Computed values

Within PBE+D4, α-disodium disulfide in P6̄2m (-3% uniaxial strain along [1-100]) is found to have a harmonic mean of the directional hole effective masses of 1.044 m0.
Within LDA, Sn₃S₂Te in P3̄m1 (remark: without LO-TO splitting) is found to have a highest-frequency Γ mode without LO–TO splitting of 222 cm^-1.
Within r²SCAN, cubic spinel cadmium indium oxide (remark: doubtful: it includes the strain energy of another functional's geometry) is found to have an E_form of -1.71 eV per atom.
HgMgTe₁₀ in C2/m (at 1 GPa) was studied in PBEsol, where its largest Mg–ligand distance in the first coordination shell equals 2.968 Å and its relative volume variation equals -3.327 %.
Within SevenNet-0 (machine-learned potential), NiPtRu₂ in P3m1 is found to have a volume of 13.5 Å³ per atom.
Within PBEsol, ZnMg₆O₇ in C2/m (+1% biaxial strain in the (100) plane, other dimensions held) is found to have an electron effective mass of 0.33 m0.
Within rev-vdW-DF2, SnZr₂WTe₈ in Pm (at 4 GPa) is found to have a volume of 27.3 Å³ per atom.
ZnSnN2 in Pm was studied in r²SCAN, where its E_form equals 0.01 eV per atom.
Al₅GaAs₆ in Pmm2 (+1.5% biaxial strain in the (001) plane) was studied in GFN1-xTB (tight binding), where its volume equals 22.3 Å³ per atom.
NbAlC₂ in P3m1 (on the lattice of AlVC2) was studied in AM05, where its N(E) within ~0.4 eV of EF equals 0.194 states/eV per atom.
Zn₄MgO₅ in I4̄ (+1% biaxial strain in the (001) plane) was studied in PBEsol, where its a equals 7.280 Å, its lattice constant c equals 4.488 Å, its D_calc equals 5.108 g/cm^3, its mean distance to the closest neighbouring atom equals 1.973 Å, its minimum first-shell distance around Zn equals 1.976 Å and its largest Zn–ligand distance in the first coordination shell equals 1.982 Å.
Within PBE, potassium lutetium sulfide in R3̄m (at 0.5 GPa) is found to have an a of 3.963 Å, a lattice constant c of 21.97 Å, a D_calc of 4.637 g/cm^3, a mean distance to the closest neighbouring atom of 2.830 Å, a minimum first-shell distance around Lu of 2.715 Å and a largest Lu–ligand distance in the first coordination shell of 2.715 Å. When KLuS2 (R-3m) at ambient pressure is measured, a = 3.949, c = 21.871 Å (301 K, diffraction).
Sn₂GeC in I2₁2₁2₁ was studied in PET-OMat-S (machine-learned potential), where its bulk modulus B equals 70 GPa.
Within r²SCAN+rVV10, YSeH in P6̄m2 (+2.4% uniaxial strain along [11-20], other dimensions held) is found to have a strain energy of 5.027 meV atom⁻¹ and an axial stress under uniaxial loading (tensile positive) of 4.064 GPa.
SnGe₇Se₅Te₃ in Pm (+1.5% biaxial strain in the (001) plane) was studied in rev-vdW-DF2, where its strain energy equals 3.024 meV atom⁻¹ and its avg. in-plane stress (+ = tension) equals 1.264 GPa.
copper(I) tetrathiophosphate in Pm (+0.8% biaxial strain in the (001) plane) was studied in r²SCAN, where its N(E) within ~0.2 eV of EF equals 0.395 states/eV per atom, its strain energy equals 0.973 meV atom⁻¹ and its avg. in-plane stress (+ = tension) equals 1.236 GPa.
Within PBE, ZrOSe in P2₁3 is found to have a volume of 16.9 Å³ per atom.
Within GFN1-xTB (tight binding), In₃PAs₂ in I4̄m2 is found to have a volume of 27.5 Å³ per atom.
Within r²SCAN, As₂V₂O₇ in P2₁/c is found to have a magnetization M of 0.00 μB per atom.
Within LDA, In₄P₃Sb in Amm2 is found to have a volume of 27.1 Å³ per atom.
CsKPdBr4 in Pmmm (+6.75% shear strain between [100] and [010]) was studied in PBE, where its mean distance to the closest neighbouring atom equals 2.779 Å, its minimum first-shell distance around K equals 3.404 Å and its largest K–ligand distance in the first coordination shell equals 3.639 Å.
Hg2TeS in P-4m2 was studied in Stillinger-Weber (force field), where its lowest ω_opt(Γ) (< 0 if imaginary) equals 63.89 cm^-1.
antimony sulphoiodide in Pnma (+3% shear strain between [010] and [100]) was studied in PBE+D3(BJ), where its mean distance to the closest neighbouring atom equals 2.704 Å, its minimum first-shell distance around I equals 3.105 Å and its largest I–ligand distance in the first coordination shell equals 3.136 Å.
NbLi₂SbO₆ in R3̄ was studied in PBE, where its E_form equals -2.13 eV per atom.
Within r²SCAN, Si₅C₃ in P4̄3m is found to have a volume of 12.5 Å³ per atom.
Co₇Cu in P4/mmm (-1% biaxial strain in the (001) plane) was studied in PBE, where its volume equals 10.9 Å³ per atom.
Y₃GaN₄ in P4̄3m was studied in r²SCAN, where its G_Hill equals 33.72 GPa, its E_VRH equals 92.89 GPa, its C11 equals 151.0 GPa, its C12 equals 114.0 GPa and its C44 equals 50.42 GPa.
Within PBEsol, Ti8CN3 in C222 (+3.6% biaxial strain in the (001) plane, other dimensions held) is found to have a N(E) within ~0.4 eV of EF of 0.541 states/eV per atom, a strain energy of 37.51 meV atom⁻¹ and an avg. in-plane stress (+ = tension) of 12.54 GPa.
ScHfMg₂Ca₂Ge₄ in Amm2 (-1.6% biaxial strain in the (001) plane) was studied in PBEsol, where its volume equals 20.1 Å³ per atom.
Within r²SCAN, wurtzite indium monoantimonide is found to have a bulk modulus B of 42 GPa. As measured, InSb (zincblende, F-43m) has a bulk modulus of 47.4 GPa.
WReO6 in P4/mmm (started as Pmm2) was studied in r²SCAN (remark: doubtful: it includes the strain energy of another functional's geometry), where its E_form equals -2.02 eV per atom.
Within PBEsol, FeNiSi2 in Pmn21 is found to have a largest Si–ligand distance in the first coordination shell of 2.576 Å.